DFT results

At the PBEsol level, ZnPt2Ru (No. 123) shows an electron-phonon resistivity at 300 K of 16 uOhm cm. According to r2SCAN, Ta (Im-3m) has an electron-phonon resistivity at 300 K of 14 uOhm cm. In experiments on it, the resistivity is 12.5 μΩ cm (bcc, 298 K). According to PBEsol, Ag2AuSc (No. 139) has an electron-phonon resistivity at 300 K of 13 uOhm cm. At the PBEsol level, NbHfC2 (No. 166) shows an electron-phonon resistivity at 300 K of 18 uOhm cm. According to PBEsol, PdNb2Ti3 (No. 123) (remark: doubtful) has an electron-phonon resistivity at 300 K of 76 uOhm cm. At the r2SCAN level, Al5CuTa2 (No. 123) (with the lattice vectors of Mo2CuAl5) shows an electron-phonon resistivity at 300 K of 59 uOhm cm. According to r2SCAN, NbMo2Sb (No. 131) has an electron-phonon resistivity at 300 K of 19 uOhm cm. According to PBEsol, Ta3Ru (Pm-3n) has an electron-phonon resistivity at 300 K of 23 uOhm cm. At the PBEsol level, Zr2ScMgC (No. 123) shows an electron-phonon resistivity at 300 K of 40 uOhm cm. At the PBEsol level, Ta2MoWC3 (R3m) shows an electron-phonon resistivity at 300 K of 51 uOhm cm. At the PBEsol level, SnPd2Lu (No. 225) (+1.5% [001]/[110] shear strain) shows an electron-phonon resistivity at 300 K of 43 uOhm cm. In the lab, unstrained SnPd2Lu (Fm-3m) shows a resistivity of 64.4 μΩ cm (polycrystal, 300 K, ac van der Pauw four-probe). According to PBEsol, Sn2YLi (No. 139) has an electron-phonon resistivity at 300 K of 30 uOhm cm.